DFT results

Ti$_2$ZrHfO$_8$ in Pm, uniaxially strained by +1% along [001] | PET-OMAD-S (machine-learned potential) | volume: 18.5 Å³/atom
Pt$_3$W in I4/mmm, ε$_{biax}$ = -2.25% in the (001) plane, all other strains zero | r²SCAN (remark: without LO-TO splitting) | highest zone-center phonon frequency: 210 cm-1
strontium disilicide in P$\bar{3}$m1 | r²SCAN | density of states within about 0.2 eV of the Fermi level: 0.172 states/eV per atom
NbZr2TiSi8 in Amm2 | PBEsol | volume: 15.3 Å³/atom
InMg$_6$LiO$_8$ in P4/mmm | PBE | density: 4.083 g/cm³ | mean distance to the nearest neighbour: 2.090 Å | lattice constant a: 4.305 Å | lattice constant c: 8.681 Å | mean distance from the In site to its 6 nearest neighbours: 2.147 Å
Mg$_6$S$_5$Se in P3m1 | PBE | formation energy: -1.40 eV/atom
AlB2-type HfB2 in P6/mmm | PBE | bulk modulus: 253 GPa; vs measured: bulk modulus 282 GPa (powder, radial X-ray diffraction under pressure)
3R-silver aluminium oxide, uniaxially strained by -2.4% along [0001] | PET-OMat-S (machine-learned potential) | volume: 11.2 Å³/atom; vs measured: unstrained AgAlO2 (P63/mmc): volume 11.09 Å³/atom (diffraction)